* zincblende beryllium selenide [F-43m]: r2SCAN-L volume per atom 17 Å³ per atom
* chalcostibite copper antimony disulphide: AM05 volume per atom 20 Å³ per atom [observed: volume 20.70 Å³/atom (diffraction)]
* 1T-vanadium(IV) selenide [P-3m1]: rVV10 volume per atom 21 Å³ per atom
* monoclinic chromium trichloride: r2SCAN+D4 volume per atom 22 Å³ per atom [observed: CrCl3 (P3212): volume 22.60 Å³/atom (diffraction)]
* Cs1 Ho1 Te3 Zn1 [Cmcm]: PBE+D3 volume per atom 35 Å³ per atom [observed: volume 35.31 Å³/atom (153 K, diffraction)]
* wadeite-type potassium tetrasilicate: r²SCAN volume per atom 12 Å³ per atom [observed: volume 12.00 Å³/atom (diffraction)]
* L21 Ni2MnSn: r²SCAN volume per atom 14 Å³ per atom [observed: volume 13.91 Å³/atom (diffraction)]
* delafossite LaCuO2: HSE06+D3 volume per atom 18 Å³ per atom [observed: volume 18.10 Å³/atom (diffraction)]